Experiment gives LaCuO3 (R-3c) a volume of 11.54 Å³/atom (diffraction). Within GGA-PBEsol, LaCuO3 (space group R-3c) is found to have a V/N of 11.3 Å³/atom.

ordered In0.5Al0.5S (space group No. 8) was studied in SCAN (remark: doubtful: it includes the strain energy of another functional's geometry), where its formation energy equals -0.97 eV atom⁻¹.

Measurements on GeSb2Te4 (layered tetradymite-like, R-3m) find a formation enthalpy of -79.14 kJ/mol, or -0.1172 eV/atom (298 K, silver-saturated, extrapolated from 455-505 K, EMF of galvanic cells). GeSb2Te4 (space group No. 119) was studied in PET-OMat-S (machine-learned potential), where its formation energy equals -0.02 eV atom⁻¹.

Within GGA-PBEsol, Sn2Si4C3Ge3 (space group No. 25) (+1% (010) biaxial strain) is found to have a near-Fermi-level density of states (DOS, window half-width ≈ 0.4 eV) of 0.068 states/eV per atom, an energy relative to the unstrained structure of 2.072 meV atom⁻¹ and an avg. in-plane stress (+ = tension) of 1.861 GPa.